With r²SCAN, we obtain for the (001) facet of ScAu2 in I4/mmm (8.8 Å thin film) an electron work function of 4.8 eV.

Calculations on the (100) facet of ScNbSi2 in Pmn21 (5.5 Å thin film) with GGA-PBEsol yield an electron work function of 3.9 eV.

Calculations on a slab model of the (001) surface of TiC (around 9 angstroms thick, outermost titanium swapped out for molybdenum) with WC yield an electron work function of 3.9 eV.

Calculations on the (110) facet of half-Heusler YAuPb (14.3 Å thin film) with GGA-PBEsol yield an electron work function of 3.9 eV.

Calculations on the (100) facet of MgIn3 in I4/mmm (4.6 Å thin film) with r²SCAN yield an electron work function of 4.1 eV.

Calculations on a 2D sheet of VSnSSe3 in Cm (1 monolayer) with GGA-PBE (remark: doubtful) yield an electron work function of 5.4 eV.

Calculations on a 2D sheet of TaSTe in R3m (1 monolayer) with DFT-LDA (remark: doubtful) yield an electron work function of 4.4 eV.

With GGA-PBE, we obtain for the (010) facet of TiMo2 in P21/m (6.6 Å thin film) an electron work function of 4.2 eV.

Calculations on the (11-20) facet of Ni2In-type MnCoGe (8.2 Å thin film) with GGA-PBE yield an electron work function of 4.6 eV.

Calculations on the (001) facet of rock salt ScN (11.2 Å thin film) with GGA-PBEsol yield an electron work function of 3.6 eV.

Calculations on the (11-20) facet of LaAl2Ge2 in P-3m1 (6.5 Å thin film) with vdW-DF-C09 yield an electron work function of 3.6 eV.

With DFT-LDA, we obtain for the point defect As_Te in a sheet of WSeTe (substituted fraction x = 1/12) (remark: doubtful) an electron work function of 5.0 eV.

Calculations on a 2D sheet of NbSnS3Se in Cm (1 monolayer) with r2SCAN+D3(BJ) yield an electron work function of 5.6 eV.

Calculations on the (11-20) facet of AgCrS2 in R3m (3.5 Å thin film) with GGA-PBE yield an electron work function of 4.8 eV.

With AM05, we obtain for the (110) surface of Nb2W3 in C2/m (12.8 Å film) an electron work function of 3.8 eV.

With rSCAN, we obtain for a 2D sheet of 3R-TaS2 (2 layers thick) an electron work function of 6.1 eV. When TaS2 (P63/mmc) is measured, the work function is 5.6 eV.

Calculations on the (11-20) facet of RbLi4La in P6/mmm (7.8 Å thin film) with AM05 yield an electron work function of 1.9 eV.

Calculations on the (100) facet of ε-Cu3Sn in Pmmn (4.3 Å thin film) with GGA-PBEsol yield an electron work function of 4.6 eV.

Calculations on the (110) facet of Li2AgIn in F-43m (6.9 Å thin film) with r²SCAN yield an electron work function of 3.8 eV.

With GGA-PBE, we obtain for the (110) surface of GeBiTe2 in P2/m (9.2 Å film) an electron work function of 4.1 eV.

With GGA-PBE, we obtain for the (110) facet of Na2SeO in P4/mmm (6.2 Å thin film) an electron work function of 4.3 eV.

With GGA-PBEsol, we obtain for a slab model of the (11-20) surface of ThCd2 (ca. 8 Å thick) an electron work function of 4.0 eV.

With GGA-PBE, we obtain for the (111) facet of CaF2-type NiSi2 (6.2 Å thin film) an electron work function of 4.5 eV. Experiment gives NiSi2 (Fm-3m) a work function of 5.03 eV.

With RPBE, we obtain for a (010) film of HfTiSi2 (about 10 Å thick (on the ordered crystal's own axes), with Nb for the outermost Hf) an electron work function of 3.8 eV.